First-principles data

Compound, Symmetry, Case, Functional, Remark, Bulk modulus [GPa], experimental value
HfSnS4, P-3m1, -, r²SCAN+rVV10, -, 38, -
Ga2TeSe, R3m, -, PBE+D3(BJ), -, 29, -
trigonal Hg6SSe5, P3m1, on the lattice of Cd6SSe5, PBEsol, -, 59, -
orthorhombic YScIn2N4, Pmm2, -, PET-OMat-S (machine-learned potential), -, 158, -
trigonal Ga4TeSe2S, P3m1, -, SevenNet-l3i5+D3(BJ) (machine-learned potential), -, 29, -
CsKNO8Br, I-4m2, -, SevenNet-0 (machine-learned potential), -, 18, -
trigonal Pb3S2Se, P-3m1, -, PBEsol, -, 58, -
trigonal Se, -, -, PBE+D3(BJ), -, 28, "bulk modulus = 7.9 GPa (hexagonal, piston displacement)"
tetragonal ordered RbCl0.8I0.2, P4/mmm, -, PET-MAD-S 1.6 (machine-learned potential), -, 13, -
tetragonal NbSiP, P4/nmm, on the lattice of NbSiAs, PBEsol, -, 135, -
tetragonal ordered PbSn0.5Ge0.5, P-4m2, -, PBEsol, -, 38, -
trigonal LuGdO3, P3m1, -, MACE-MPA-0 (machine-learned potential), -, 152, -
Ba, Im-3m, -, r²SCAN, -, 9, bulk modulus = 10.5 GPa
cubic Rh, Fm-3m, -, rSCAN, -, 283, "bulk modulus = 276 GPa (fcc, 298 K, annealed)"
δ′-NbN, P63/mmc, -, PBEsol, -, 332, "NbN (hexagonal epsilon-NbN, P63/mmc): bulk modulus = 373.3 GPa (ceramic, 300 K, ultrasonic interferometry)"
cubic CuCl, Fm-3m, -, PBEsol, doubtful, 75, "CuCl (zincblende, F-43m): bulk modulus = 39.33 GPa (single crystal, adiabatic, ultrasonic pulse)"